Calculated properties

formula	symmetry	theory	bulk modulus B0 [GPa]	lab value
InGeO2	R-3m	r2SCAN	122	-
Sn₂CuPd₆	P4₂/mnm, No. 136	r2SCAN	164	-
Td-IrTaTe₄	-	r²SCAN+D4	35	-
Ti₃ZrC₂	P-3m1, No. 164	r2SCAN	133	-
BiIn₂La	P4/mmm, No. 123	r²SCAN+rVV10	55	-
Zr₂Te₃	R-3, No. 148	r²SCAN+rVV10	58	-
LiScBr4	P2/c	r²SCAN+rVV10	18	-
tetragonal Mo₅Si₃	I4/mcm, No. 140	r2SCAN	256	bulk modulus = 242 GPa (single crystal, average of single-crystal elastic constants)